At the HSE06 level, Mg3Hg2ZnTe6 (Cm) (on the lattice of Cd3Hg2ZnTe6) shows a theoretical band gap of 1.6 eV.

At the SCAN level, InZnVF$_{6}$ (P312) (spins ferromagnetic) shows a net moment of 0.2 μB/atom.

At the optPBE-vdW level, MnAl$_{2}$ (P4/mmm) (on the lattice of MnGa2) shows a longitudinal speed of sound in a polycrystal of 7.133 km/s, a transverse speed of sound in a polycrystal of 4.345 km/s and an elastic Debye temperature of 564.5 K.

According to PET-OMAD-S (machine-learned potential), TiCu$_{2}$Ga$_{5}$ (I4/mmm) (+1% biaxial strain in the (001) plane) has a volume of 14 Å³/atom.

At the LDA level, Co$_{4}$Ni$_{3}$ (I4/mmm) shows a net moment of 1.2 μB/atom.

At the PET-OMAD-S (machine-learned potential) level, In$_{2}$GaAl$_{2}$N$_{5}$ (I$\bar{4}$m2) shows a lowest optical phonon at the zone centre (negative if imaginary) of 83.57 cm⁻¹.

According to r²SCAN+D3(BJ), Hf$_{2}$SnS$_{4}$Se$_{2}$ (P$\bar{3}$m1) has a theoretical smallest direct gap of 1.301 eV.

At the vdW-DF2 level, Nb$_{2}$AuC (P6$_{3}$/mmc) (+1% biaxial strain in the (11-20) plane) shows a theoretical band gap of 0.0 eV.

According to r2SCAN, VPdPt (Fddd) has a volume of 14 Å³/atom.

At the PBEsol level, HfTi$_{2}$N$_{2}$ (Immm) shows an elastic Debye temperature of 593.1 K.

According to PBEsol, TiCo$_{6}$Al$_{5}$ (Cmmm) (remark: without LO-TO splitting) has a top optical phonon of 403 cm-1.

Experiment gives unstrained C6Cl4O2 (P21/c) a volume of 16.71 Å³/atom (123 K, diffraction). At the HSE06+D3 level, chloranil (C$_{6}$Cl$_{4}$O$_{2}$) (+3% biaxial strain in the (001) plane) shows a volume of 18 Å³/atom.